## In [Pm-3m]
PET-OMat-S (machine-learned potential) results
average volume per atom: 30 Å3/atom
observed: In (I4/mmm): volume = 26.02 Å³/atom (diffraction)

## YBa2NbO6 [P4/mmm]
GGA-PBE results
average volume per atom: 16 Å3/atom
observed: YBa2NbO6 (Fm-3m): volume = 14.99 Å³/atom (diffraction)

## AuCu3O8 [Amm2], at 8 GPa
PBE+D3(BJ) results
average volume per atom: 10 Å3/atom

## HfGeN2 [P4/mmm]
GGA-PBE results
average volume per atom: 12 Å3/atom

## Hf2ZrO6 [P-3m1], at 15 GPa
r²SCAN results
average volume per atom: 10 Å3/atom

## AgInTe2 [P-4m2]
PET-OMat-S (machine-learned potential) results
average volume per atom: 35 Å3/atom
observed: AgInTe2 (I-42d): volume = 33.02 Å³/atom (diffraction)

## MnZnO2 [Cm]
rigid-ion Morse (force field) results
remark: doubtful
average volume per atom: 13 Å3/atom

## Co3Au3InSn [Pmm2]
MACE-MPA-0 (machine-learned potential) results
average volume per atom: 18 Å3/atom

## Mg3GeO4 [Cm]
LDA results
average volume per atom: 10 Å3/atom

## Ag2AlInTe4 [I-4], +0.8% biaxial strain parallel to (001)
PET-MAD-S 1.6 (machine-learned potential) results
average volume per atom: 32 Å3/atom

## AuGaSe2 [P3m1]
MACE-MPA-0 (machine-learned potential) results
average volume per atom: 26 Å3/atom

## rock-salt TiN [Fm-3m], +1.5% biaxial strain parallel to (001)
GGA-PBE results
average volume per atom: 10 Å3/atom
observed: unstrained TiN (Fm-3m): volume = 9.51 Å³/atom (diffraction)